[TM] Hg2ZnSb2 in P3m1, -0.5% biaxial strain in the (0001) plane: atomic volume = 24.8 Å³ per atom
[PET-OMat-S+D3(BJ) (machine-learned potential)] CdS in R3m, uniaxial strain ε = +3% along [1-100]: atomic volume = 25.4 Å³ per atom; vs experiment: unstrained CdS (F-43m): volume = 24.81 Å³/atom (diffraction)
[SG4] AuScTe₂ in R-3m: atomic volume = 25.1 Å³ per atom
[r²SCAN] Mg2HfBiO6 in R3, -2.4% biaxial strain in the (0001) plane: atomic volume = 11.6 Å³ per atom
[r²SCAN] Ni3Al5 in C2/m: atomic volume = 12.9 Å³ per atom
[r²SCAN] Zn₆PtNiRh₄ in I4/mmm: atomic volume = 13.2 Å³ per atom
[r2SCAN+D3(BJ)] C2H2N2S2 in Pbca, at 4.5 GPa: atomic volume = 11.5 Å³ per atom; vs experiment: C2H2N2S2 (Pbca) at ambient pressure: volume = 14.53 Å³/atom (296 K, diffraction)
[LDA] Ca₂SbI in P3m1: atomic volume = 36.2 Å³ per atom